{"formula": "Nb2CN", "sg": "P-3m1", "xc": "PBE", "remark": "without LO-TO splitting", "maximum zone-center phonon frequency (no LO-TO splitting) [cm^-1]": 704}
{"formula": "Al₂CS", "sg": "P3m1", "case": "on the lattice of Ga2CS", "xc": "PBE0", "calculated minimum direct band gap [eV]": 3.846}
{"formula": "Cu-Al compound CuAl₄", "sg": "Ccce", "case": "at 7.5 GPa", "xc": "PBEsol", "unit-cell edge length a [angstrom]": 5.372, "cell length b [angstrom]": 10.60, "cell parameter along the c axis [angstrom]": 5.373, "density [g/cm3]": 3.723, "average nearest-neighbor distance [angstrom]": 2.386, "shortest Al nearest-neighbour distance [angstrom]": 2.386}
{"formula": "cadmium copper oxide (CdCu₂O₃)", "sg": "I-4m2", "xc": "PBEsol", "mean density of states in a window of roughly ±0.2 eV centred on E_F [states/eV per atom]": 0.519, "degree of spin polarisation around E_F [%]": -37.46, "largest on-site spin moment [Bohr magnetons]": 0.562}
{"formula": "ScAsSe2Te", "case": "sheet", "xc": "revPBE", "remark": "doubtful", "ionisation energy [eV]": 4.55}
{"formula": "scandium lutetium oxide (ScLuO₃)", "sg": "P3m1", "case": "-2% uniaxial strain along [1-100]", "xc": "PET-OMat-S (machine-learned potential)", "energy difference ΔE with respect to the unstrained lattice [meV atom⁻¹]": -0.513, "uniaxial stress (tension positive) [GPa]": 0.299}
{"formula": "Zr2NiAuIn", "sg": "Cmmm", "case": "+1.2% shear strain between [001] and [010]", "xc": "revPBE", "mean density of states in a window of roughly ±0.2 eV centred on E_F [states/eV per atom]": 0.626, "energy difference ΔE with respect to the unstrained lattice [meV atom⁻¹]": 0.546, "shear stress σ_s [GPa]": 0.758}
{"formula": "yttrium scandium aluminum oxide (Y₂ScAlO₆)", "sg": "P4/mmm", "xc": "PBE", "atomic volume [Å³/atom]": 11.6}
{"formula": "InNbC2", "sg": "P63mc", "xc": "r2SCAN", "atomic volume [Å³/atom]": 15.5}
{"formula": "WC-type MoP", "case": "-1.2% biaxial strain in the (0001) plane", "experimental value": "unstrained MoP (P-6m2): volume = 14.35 Å³/atom (diffraction)", "xc": "PET-OMat-S (machine-learned potential)", "atomic volume [Å³/atom]": 14.3}
{"formula": "Ru4Ge3Si", "sg": "R3", "case": "-2% biaxial strain in the (11-20) plane", "xc": "HSE06", "remark": "doubtful: the step to a band edge, which was taken from another method's bands, may not hold here", "calculated electronic band gap [eV]": 0.47}
{"formula": "sodalite-type Ca₄Al₆O₁₃", "experimental value": "a = 8.86 Å (X-ray diffraction), density = 2.5 g/cm³ (sodalite type, single crystal, directly measured density)", "xc": "PBE", "unit-cell edge length a [angstrom]": 8.874, "density [g/cm3]": 2.520, "average nearest-neighbor distance [angstrom]": 1.885, "shortest Al nearest-neighbour distance [angstrom]": 1.771, "longest Al–X distance (X = first-shell neighbor) [angstrom]": 1.771}
{"formula": "molybdenum hafnium phosphide (MoHfP₂)", "sg": "P-3m1", "case": "+3.6% uniaxial strain along [11-20], other dimensions held", "xc": "r2SCAN", "calculated electronic band gap [eV]": 0.00}
{"formula": "strontium titanium molybdenum oxide (Sr₂TiMoO₆)", "sg": "I4/m", "xc": "PBEsol", "calculated electronic band gap [eV]": 0.00}
{"formula": "Ga2AlBAs4", "sg": "Pm", "case": "at 6 GPa", "xc": "HSE06@PBE", "calculated minimum direct band gap [eV]": 1.292}
{"formula": "layered Li2MnO3", "sg": "C2/m", "case": "+0.8% uniaxial strain along [010]", "experimental value": "unstrained Li2MnO3 (C2/m): band gap = 2.17 eV (powder, diffuse reflectance)", "xc": "PBE+U", "calculated electronic band gap [eV]": 2.65}
{"formula": "ordered PbSe₀.₅Te₀.₅", "sg": "P-4m2", "experimental value": "PbSe0.5Te0.5 (alloy, Fm-3m): band gap = 0.3 eV (300 K, optical gap)", "xc": "PBE", "calculated minimum direct band gap [eV]": 0.743}
{"formula": "Ge3N4", "sg": "P31c", "case": "+2% biaxial strain in the (10-10) plane", "xc": "r2SCAN", "hole conductivity effective mass (directional harmonic mean) [m₀]": 1.446}
{"formula": "ordered NiSe₀.₅Te₀.₅", "sg": "P-4m2", "xc": "r2SCAN", "remark": "doubtful: it includes the strain energy of another functional's geometry", "E_form [eV per atom]": -0.15}
{"formula": "T2-Ta₅B₂Si", "sg": "I4/mcm", "xc": "PET-OMat-S (machine-learned potential)", "remark": "without LO-TO splitting", "maximum zone-center phonon frequency (no LO-TO splitting) [cm^-1]": 577}
{"formula": "bismuth lutetium oxide (BiLuO₃)", "sg": "P3m1", "xc": "PBE", "lowest q = 0 optical phonon frequency ν_opt (minus sign if imaginary) [cm^-1]": 77.76, "relative permittivity ε_r (electronic contribution, averaged over directions)": 6.077, "static refractive index n(0) averaged over directions": 2.465}
{"formula": "hexagonal CdTe", "experimental value": "CdTe (P63mc): band gap = 1.47 eV (film, UV-Vis absorption)", "xc": "GW (G0W0@PBE)", "calculated electronic band gap [eV]": 1.48}
{"formula": "ordered Ga₀.₅Al₀.₅P", "sg": "P-4m2", "xc": "CHGNet 0.3.0 (machine-learned potential)", "atomic volume [Å³/atom]": 20.9}
{"formula": "lead selenide (PbSe)", "case": "ultrathin sheet, +1% uniaxial strain in its plane, at right angles to a shortest lattice vector, other dimensions held", "xc": "revPBE", "hole conductivity effective mass (directional harmonic mean) [m₀]": 0.128}